Computed values

Q: What does vdW-DF-C09 give for V5Se4 in I4/m (at 12 GPa)?
A: The N(E) within ~0.2 eV of E_F is 0.657 states/eV per atom.

Task: estimate the HSE06+D3 result for In3Se2S in P3m1 (at 3 GPa).
Answer: (V − V_0)/V_0 -9.314 %

Task: estimate the HSE06+D3 result for GeH2ClI in Pna2_1 (at 4 GPa).
Answer: calculated smallest valence-to-conduction band gap at the same k-point 4.353 eV

Q: What does PBEsol+DMFT give for intermetallic Pt7Ni4 in P-1 (+2% biaxial strain in the (010) plane, other dimensions held)?
A: The largest long-lived d-shell local moment in the paramagnetic state is 0.456 μB, the max. instantaneous d moment is 1.064 μB and the m*/m_band is 1.693.

Task: estimate the HSE06+D3(BJ) result for C10H24Cu2N4O8 in P-1 (remark: not the ground state).
Answer: calculated bandgap 3.33 eV

Q: What does LDA give for NpSi2 (neptunium silicide) in C2/c (remark: doubtful: the result may have an error that comes from the set-up or the analysis)?
A: The largest atomic spin magnetic moment is 3.248 μB.

Q: What does SevenNet-0 (machine-learned potential) give for GaAl2P3 (gallium aluminum phosphide) in Cc (-2% uniaxial strain along [100])?
A: The V/N is 20.7 A^3/atom.

Task: estimate the HSE06 result for HfO2 (hafnium oxide) in Pbcn (+1.5% uniaxial strain along [001]).
Answer: V/N 12.2 A^3/atom
In experiments on unstrained HfO2 (P21/c), the volume is 11.53 Å³/atom (diffraction).

Q: What does SCAN0 give for C6Cl4O2 in P21/c (+4.5% biaxial strain in the (001) plane)?
A: The calculated bandgap is 3.51 eV.

Q: What does MS2 give for HfPd2Co in P4/mmm?
A: The magnetic moment per atom is 0.21 μ_B/atom.

Task: estimate the rev-vdW-DF2 result for TiMnTe4 (titanium manganese telluride) in P-3m1 (+1.5% biaxial strain in the (0001) plane).
Answer: length of lattice vector a 3.821 Å, unit cell dimension c 12.37 Å, crystal density 6.511 g cm⁻³, average nearest-neighbor distance 2.722 Å, distance from titanium to the closest atom in its first coordination shell 2.778 Å and largest Ti–ligand distance in the first coordination shell 2.778 Å

Task: estimate the LDA+U result for Mn2NiMoO6 (manganese nickel molybdenum oxide) in R3.
Answer: N(E) within ~0.2 eV of E_F 0.776 states/eV per atom, spin polarisation of the electronic states near the Fermi level -21.20 % and largest atomic spin magnetic moment 4.104 μB